DFT results

Compound & Symmetry & Case & experiment & Functional & Volume [Å³ per atom] \\
\hline
monoclinic InGeI$_{2}$Br & Cm, No. 8 & - & - & r2SCAN+rVV10 & 34.8 \\
1T-HfSe2 & P-3m1 & at 1 GPa & - & PET-MAD-S 1.6+D3(BJ) (machine-learned potential) & 24.3 \\
monoclinic ScInSb$_{2}$Se$_{6}$ & Pm, No. 6 & - & - & rVV10 & 27.4 \\
rhombohedral InGa$_{2}$B$_{2}$As$_{5}$ & R3m, No. 160 & - & - & r2SCAN & 20.1 \\
cubic Cu$_{3}$SbS$_{4}$ & P$\bar{4}$3m, No. 215 & - & Cu3SbS4 (I-42m): volume = 19.49 Å³/atom (diffraction) & LDA & 18.4 \\
tetragonal BaMg$_{2}$Bi$_{2}$ & I4/mmm, No. 139 & - & BaMg2Bi2 (P-3m1): volume = 33.63 Å³/atom (diffraction) & MS2 & 31.9 \\
hexagonal V$_{2}$CSb & P6$_{3}$/mmc, No. 194 & - & - & r2SCAN & 13.5 \\
rhombohedral ordered Ga$_{1.5}$Al$_{0.5}$NP & R3m, No. 160 & - & - & r2SCAN & 15.6 \\
chalcopyrite AgAlS$_{2}$ & - & +2.4% biaxial strain in the (110) plane & unstrained AgAlS2 (I-42d): volume = 20.80 Å³/atom (diffraction) & r2SCAN & 21.7 \\
trigonal Ga$_{4}$N$_{3}$As & P3m1, No. 156 & - & - & optB86b-vdW & 14.0 \\
monoclinic Cs$_{2}$SrSn$_{2}$S$_{4}$ & C2/m, No. 12 & - & - & PET-MAD-S 1.6 (machine-learned potential) & 32.5 \\
hexagonal Zr$_{2}$BS & P6$_{3}$/mmc, No. 194 & - & - & PBEsol & 16.0 \\